formula, space group, case, functional, remark, result, measured
GaInO4Zn, "Imma, #74", "neutral oxygen vacancy (next to 2 Ga, 1 In and 1 Zn), 28-atom simulation cell", HSE06 hybrid DFT, -, calculated widest gap in the density of states around EF 2.412 eV; calculated energy of the lowest unoccupied state relative to the highest occupied state 2.412 eV, undoped GaInO4Zn (R-3m): band gap 3.5 eV (single crystal)
Hf2ZrTiO8, Cm, -, DFT (PBE), -, calculated widest gap in the density of states around EF 2.873 eV; calculated energy of the lowest unoccupied state relative to the highest occupied state 2.873 eV, -
Ge3N8Si3, "Pm, #6", "neutral silicon vacancy (site 1 of 3), 28-atom simulation cell", DFT (PBEsol), -, calculated widest gap in the density of states around EF 2.305 eV; calculated energy of the lowest unoccupied state relative to the highest occupied state 0.000 eV, -
LiHS, Pcca, "neutral S vacancy (site 2 of 2), 48-atom cell", r2SCAN meta-GGA, -, calculated widest gap in the density of states around EF 4.090 eV; calculated energy of the lowest unoccupied state relative to the highest occupied state 4.090 eV, -
spinel Al2CdO4, -, "neutral aluminum vacancy, 28-atom simulation cell", DFT-LDA, -, calculated widest gap in the density of states around EF 2.146 eV; calculated energy of the lowest unoccupied state relative to the highest occupied state 0.000 eV, -
NbPO5, P4/nmm, "Si substituting for P, 1 in 4", DFT (PBE), -, calculated widest gap in the density of states around EF 3.364 eV; calculated energy of the lowest unoccupied state relative to the highest occupied state 0.000 eV, -
GaAlSb2, R3m, "neutral Al-on-Ga antisite, 28-atom cell", HSE06@PBE, -, calculated widest gap in the density of states around EF 0.975 eV; calculated energy of the lowest unoccupied state relative to the highest occupied state 0.975 eV, -
PbSb2O6-type SrSb2O6, P-31m, "neutral O vacancy, 27-atom cell", PW91, -, calculated widest gap in the density of states around EF 1.290 eV; calculated energy of the lowest unoccupied state relative to the highest occupied state 1.290 eV, "undoped SrSb2O6 (P-31m): band gap 5.0 eV (powder, optical)"
Cd4MgSe3Te2, "Cm, #8", -, DFT (PBE), -, calculated widest gap in the density of states around EF 0.719 eV; calculated energy of the lowest unoccupied state relative to the highest occupied state 0.719 eV, -
CdF6Pt, "R-3, #148", -, r2SCAN meta-GGA, -, calculated widest gap in the density of states around EF 2.826 eV; calculated energy of the lowest unoccupied state relative to the highest occupied state 2.826 eV, -
SnSi2O6, C2, "P substituting for O (site 2 of 3), 1 in 24", revPBE, -, calculated widest gap in the density of states around EF 1.412 eV; calculated energy of the lowest unoccupied state relative to the highest occupied state 1.412 eV, -
spinel MgO4Rh2, -, -, DFT (PBE), -, calculated widest gap in the density of states around EF 1.093 eV; calculated energy of the lowest unoccupied state relative to the highest occupied state 1.093 eV, -
Ba2O6WZn, "Fm-3m, #225", "neutral zinc vacancy, 40-atom simulation cell", DFT (PBE), "doubtful: the moment doesn't fit the electron count, so bands are partly filled on this k-mesh", calculated widest gap in the density of states around EF 3.003 eV; calculated energy of the lowest unoccupied state relative to the highest occupied state 0.000 eV, -
FeAs2, Pnnm, -, DFT (PBE), -, calculated widest gap in the density of states around EF 0.274 eV; calculated energy of the lowest unoccupied state relative to the highest occupied state 0.274 eV, "band gap 0.2 eV (marcasite/loellingite type, 300 to 550 K, thermal gap, from slope Eg/2kT, resistivity vs temperature)"
lonsdaleite (C), -, "neutral interstitial hydrogen, 72-atom simulation cell", PBE0@PBE, -, calculated widest gap in the density of states around EF 3.104 eV; calculated energy of the lowest unoccupied state relative to the highest occupied state 3.104 eV; net spin magnetization integrated over the cell 1 μB; largest atomic spin magnetic moment 0.205 μB, "undoped C (phase not stated): band gap 5.5 eV (293 K, insulating carbon)"
willemite-II N4Si3, "I-43d, #220", -, rSCAN, -, calculated widest gap in the density of states around EF 4.737 eV; calculated energy of the lowest unoccupied state relative to the highest occupied state 4.737 eV, N4Si3 (amorphous): band gap 5.0 eV (stoichiometric)
double perovskite Ba2NbO6Sc, -, -, HSEsol, -, calculated widest gap in the density of states around EF 4.205 eV; calculated energy of the lowest unoccupied state relative to the highest occupied state 4.205 eV, -
Al4P3As, P-4m2, "Ge substituting for Al (next to 2 As and 2 P), under +1.5% of biaxial strain in the (001) plane, 25% Ge", DFT (PBEsol), -, calculated widest gap in the density of states around EF 0.851 eV; calculated energy of the lowest unoccupied state relative to the highest occupied state 0.000 eV, -
O3Sc2, "R-3c, #167", -, DFT-LDA, -, calculated widest gap in the density of states around EF 4.097 eV; calculated energy of the lowest unoccupied state relative to the highest occupied state 4.097 eV, O3Sc2 (Ia-3): band gap 5.7 eV
Ge4SSnTe4, "Cm, #8", -, DFT (PBE), -, calculated widest gap in the density of states around EF 0.658 eV; calculated energy of the lowest unoccupied state relative to the highest occupied state 0.658 eV, -
Sb2STe2, R3m, "Br substituting for Te (6-fold site), 1 in 14", PBE+D3(BJ), -, calculated widest gap in the density of states around EF 0.473 eV; calculated energy of the lowest unoccupied state relative to the highest occupied state 0.000 eV, -
C2SiTi, "P3m1, #156", "tantalum-for-titanium substitution (site 1 of 3), on 1 of 9 sublattice sites", HSEsol, -, calculated widest gap in the density of states around EF 1.155 eV; calculated energy of the lowest unoccupied state relative to the highest occupied state 0.000 eV; net spin magnetization integrated over the cell 1 μB; largest atomic spin magnetic moment 0.136 μB, -
rhombohedral Ba2BiO6Ta, -, "potassium-for-barium substitution, on 1 of 6 sublattice sites", HSE06 hybrid DFT, -, calculated widest gap in the density of states around EF 3.144 eV; calculated energy of the lowest unoccupied state relative to the highest occupied state 0.000 eV; net spin magnetization integrated over the cell 1 μB; largest atomic spin magnetic moment 0.087 μB, "Ba2BiO6Ta (R-3): band gap 3.2 eV (film, 40 nm, optical absorption)"
AgTeTl, "Pnma, #62", "neutral thallium vacancy, 24-atom simulation cell", r2SCAN meta-GGA, -, calculated widest gap in the density of states around EF 0.962 eV; calculated energy of the lowest unoccupied state relative to the highest occupied state 0.000 eV, -
AlGa5N6, "R3, #146", -, PBEsol+D3(BJ), -, calculated widest gap in the density of states around EF 2.128 eV; calculated energy of the lowest unoccupied state relative to the highest occupied state 2.128 eV, -
BaI2, "P31m, #157", -, DFT (PBE), -, calculated widest gap in the density of states around EF 3.137 eV; calculated energy of the lowest unoccupied state relative to the highest occupied state 3.137 eV, -
Sc4Y3N7, C2/m, "neutral F interstitial, 42-atom cell", DFT-LDA, -, calculated widest gap in the density of states around EF 0.258 eV; calculated energy of the lowest unoccupied state relative to the highest occupied state 0.000 eV, -
GdFeO3-type BaS3Zr, -, -, r2SCAN meta-GGA, -, calculated widest gap in the density of states around EF 1.083 eV; calculated energy of the lowest unoccupied state relative to the highest occupied state 1.083 eV, "band gap 1.7 eV (distorted perovskite, powder, photoluminescence and diffuse reflectance)"
Rb3InS3, C2/m, -, DFT (PBE), -, calculated widest gap in the density of states around EF 2.398 eV; calculated energy of the lowest unoccupied state relative to the highest occupied state 2.398 eV, -
SnGeO2, P4/nmm, -, HSE06 hybrid DFT, -, calculated widest gap in the density of states around EF 1.533 eV; calculated energy of the lowest unoccupied state relative to the highest occupied state 1.533 eV, -
AlBi2O6Sc, "R3, #146", "cadmium-for-bismuth substitution (site 1 of 2), 25% Cd substitution", HSE06 hybrid DFT, -, calculated widest gap in the density of states around EF 2.841 eV; calculated energy of the lowest unoccupied state relative to the highest occupied state 0.970 eV; net spin magnetization integrated over the cell 1 μB; largest atomic spin magnetic moment 0.204 μB, -
Ga4TeSe2S, P3m1, "neutral S-on-Ga antisite (site 3 of 4), 32-atom cell", PBE+D3, "doubtful: the moment doesn't fit the electron count, so bands are partly filled on this k-mesh", calculated widest gap in the density of states around EF 0.441 eV; calculated energy of the lowest unoccupied state relative to the highest occupied state 0.000 eV, -